Y2GeSb in Cmcm, (001) surface, 4.1 Å film; DFT-PBEsol; surface energy 1.05 J/m²
monoclinic thallium(I) molybdate in #5, W substituting for Mo (W_{Mo}), 1-in-4 replacement; DFT-r2SCAN (remark: doubtful: two programs disagree under PBEsol); substitution energy -0.60 eV
α-lead monoxide in #129, Nb substituting for Pb (Nb_{Pb}), 1-in-16 replacement; SCAN+rVV10 (remark: doubtful: it includes the strain energy of another functional's geometry); substitution energy -0.98 eV
Pt2Al in Pnma, Pd substituting for Pt (site 2 of 2), 6.25% Pd; DFT-PBEsol; density of states within about 0.4 eV of the Fermi level 0.359 states/eV per atom
rhombohedral La6Al7 in #166; DFT-PBEsol; energy of formation -0.39 eV per atom
hexagonal AsSeCl in #186, 2D form, 1-layer-thick film; HISS (remark: doubtful); electron affinity 5.27 eV
monoclinic monocalcium aluminate in #11, H substituting for O (H_{O}) (site 3 of 4), dopant: H, 12.5%; GW (G0W0@HSE06) (remark: doubtful); calculated gap between filled and empty levels 0.915 eV
CuAgB2C8N8 in F-43m; DFT-HSE06; median energy of the optical transitions 9.679 eV
hexagonal Mg4Zn3 in #176, (0001) face, slab thickness = 9.2 Å; DFT-r2SCAN; surface energy 0.68 J/m²
trigonal ordered Hf0.75Ti0.25S0.5Se1.5 in #156, As substituting for Se (As_{Se}) (site 4 of 6), 1-in-18 replacement; r2SCAN+D3(BJ); lattice constant a 3.670 Å; lattice constant c 24.03 Å; mean distance from the doped site to its 3 nearest neighbours 2.635 Å; change in volume per atom -1.410 %
triclinic Ge2SbSe3 in #2, Al substituting for Ge (Al_{Ge}) (3-fold site), 1-in-12 replacement; rVV10; lattice constant a 3.788 Å; lattice constant b 8.185 Å; lattice constant c 10.60 Å; mean distance from the doped site to its 3 nearest neighbours 2.481 Å; change in volume per atom 0.058 %
monoclinic LiScAs2O7 in #5; DFT-r2SCAN; lattice constant a 6.792 Å; lattice constant b 8.558 Å; lattice constant c 4.857 Å [measured: a = 6.79, b = 8.532, c = 4.845 Å (single crystal, 293 K, single-crystal X-ray diffraction, on the paper's own axes)]
orthorhombic TaNb2Ge6 in #21, (001) face, slab thickness = 20.2 Å; r2SCAN+D3(BJ); density of states within about 0.2 eV of the Fermi level 0.521 states/eV per atom
scheelite-type SrMoO4 in I41/a, Ta substituting for Mo, 1 in 4; MS-PBEl (remark: doubtful: the cell may not be fully relaxed); largest spin moment on one atom 0.220 μB
monoclinic Fe2Pd8Au in #12, (001) face, slab thickness = 11.8 Å; DFT-HSE06; density of states within about 0.2 eV of the Fermi level 0.356 states/eV per atom; spin polarisation near the Fermi level -43.29 %; largest spin moment on one atom 3.845 μB
triclinic Pb3Cd3S5Se in #1; DFT-HSE06; calculated widest gap near the Fermi level 1.541 eV; calculated gap between filled and empty levels 1.541 eV